MACE-MPA-0 (machine-learned potential) gives Pb$_2$BiTaO$_6$ (space group P4/mmm) (under 6 GPa pressure) an average volume per atom of 14.9 Å3/atom. PET-OMAD-S (machine-learned potential) gives La$_2$Pd$_3$CuSi$_4$ (space group P$\bar{4}$m2) an average volume per atom of 17.6 Å3/atom. MACE-MPA-0 (machine-learned potential) gives Y$_6$AsP$_4$Bi (space group C2/m) (-0.8% [001] uniaxial strain) an average volume per atom of 24.4 Å3/atom. DFT-LDA predicts that Cd$_2$SnS$_3$ (space group P$\bar{3}$m1) has an average volume per atom of 20.3 Å3/atom. OFR2 predicts that LaSb (space group P4/mmm) has an average volume per atom of 30.1 Å3/atom. When LaSb (Fm-3m) is measured, the volume is 33.93 Å³/atom (diffraction). GGA-PBEsol gives WCo$_2$Ni$_2$Al$_5$ (space group R3m) an average volume per atom of 12.3 Å3/atom. rev-vdW-DF2 predicts that 2H-MoS$_2$ (space group P6$_3$/mmc) (under 2 GPa pressure) has an average volume per atom of 17.2 Å3/atom. Experiment gives MoS2 (P63/mmc) at ambient pressure a volume of 17.73 Å³/atom (diffraction). r²SCAN gives Mg$_5$B$_3$O$_9$F (space group Cm) an average volume per atom of 9.7 Å3/atom.